As measured, undoped SnZnCu2Se4 (I-4) has a band gap of 1.0 eV. According to DFT (LDA), Lu on the Sn site in kesterite SnZnCu2Se4 (space group I-4, no. 82) (site fraction 1/4) has a calculated widest gap near the Fermi level of 0.256 eV and a calculated gap between filled and empty levels of 0.000 eV.
According to DFT-HSE06, Au substituting for Cu (site 2 of 3) in MoCu5 (space group P4/mmm) (1 in 45) (remark: doubtful) has a density of states within about 0.4 eV of the Fermi level of 0.381 states/eV per atom.
At the DFT-HSE06 level, the (100) surface plane of CoFe5Mn2 (space group I4mm, no. 107) (9.8 Å thin film) (remark: doubtful) shows a work function of 4.73 eV.
At the RS-DDH level, Sb on the Cu site in ilmenite-type VCuO3 (space group R-3, no. 148) (site fraction 1/8) shows a net spin moment of the cell of 2 μB and a largest spin moment on one atom of 1.049 μB.
According to DFT (LDA), FeAgI4 (space group I-4, no. 82) (remark: not the ground state; doubtful: the moment doesn't fit the electron count, so bands are partly filled on this k-mesh) has a largest spin moment on one atom of 3.342 μB.
At the DFT-r2SCAN level, a neutral vacant Rb site (8-fold site) in MnRb4Br6 (space group R-3c, no. 167) (44-atom simulation cell) shows a net spin moment of the cell of 19 μB and a largest spin moment on one atom of 4.539 μB.
At the DFT-PBEsol level, neutral C at an interstitial site in Pd8MgCa3 (space group Cm, no. 8) (36-atom simulation cell) shows a density of states within about 0.4 eV of the Fermi level of 0.516 states/eV per atom.
According to vdW-DF2, Ge on the Se site in PbSe2 (space group I4/mcm, no. 140) (site fraction 1/16) has a substitution energy of 1.19 eV.
At the DFT-r2SCAN level, CsThS2F (space group P21/m) shows an energy of formation of -2.65 eV per atom.
According to DFT-r2SCAN, V2SrO6 (space group C2/m, no. 12) has a lattice constant a of 9.293 Å, a lattice constant b of 3.635 Å, a lattice constant c of 7.394 Å, a density of 4.026 g/cm³, a mean distance to the nearest neighbour of 1.802 Å and a β of the conventional cell of 109.4 °.
At the DFT-r2SCAN level, a neutral vacant Ag site in Zn5AgPt4 (space group P4/mmm, no. 123) (40-atom simulation cell) shows a density of states within about 0.4 eV of the Fermi level of 0.227 states/eV per atom.
According to r2SCAN+D3(BJ), a neutral vacant S site (site 3 of 6) in Pt3Nb2S6Se4 (space group P3m1, no. 156) (45-atom simulation cell) has a mean outward shift of the defect site's first shell of neighbours of -0.023 Å and a largest shift of a host atom of 0.113 Å.